When tetragonal ordered Ba0.5Ca0.5TiO3 (P4/mmm, No. 123) is calculated with r2SCAN, the computed smallest direct gap is 2.318 eV.
We ran PBEsol on rock-salt zinc(II) oxide (Fm-3m, No. 225) (+0.8% equibiaxial strain in (001)) and found that its computed smallest direct gap is 2.134 eV. Measurements on unstrained ZnO (P63mc) find a band gap of 3.37 eV (powder, 10 K, photoluminescence).
When cubic F6KNa2Sc (Fm-3m, No. 225) is calculated with r2SCANh, the computed smallest direct gap is 6.992 eV.
We ran WC on anatase-type zirconium oxide and found that its computed smallest direct gap is 4.088 eV. When ZrO2 (monoclinic, P21/c) is measured, the smallest direct gap is 5.3 eV (electron energy loss spectroscopy).
We ran LDA on tetragonal Bi2OTe2 (P4/nmm, No. 129) and found that its computed smallest direct gap is 0.645 eV.
When rhombohedral GePb4SeTe4 (R3m, No. 160) is calculated with PBEsol, the computed smallest direct gap is 0.480 eV.
When trigonal ordered Hg0.5Zn0.5Se (P3m1, No. 156) (in the HgZnS2 lattice) is calculated with WC (remark: doubtful: the gap is so narrow that the bands may be crossed or inverted), the computed smallest direct gap is 0.051 eV.
We ran PBE+rVV10L on rhombohedral Li2O6WZr (R3, No. 146) and found that its computed smallest direct gap is 3.341 eV.
When Ag3AsSe3 (R3c) is calculated with GLLB-SC, the computed smallest direct gap is 1.445 eV.
We ran r2SCAN on an isolated sheet of In6SSe5 (+1% uniaxial strain along the shortest lattice vector) and found that its computed smallest direct gap is 1.980 eV.
We ran AM05 on Mg4Al6O12S (I-43m) and found that its computed smallest direct gap is 4.129 eV.
We ran PBEsol on tetragonal HfO9Pb3Ti2 (P4/mmm, No. 123) and found that its computed smallest direct gap is 1.629 eV.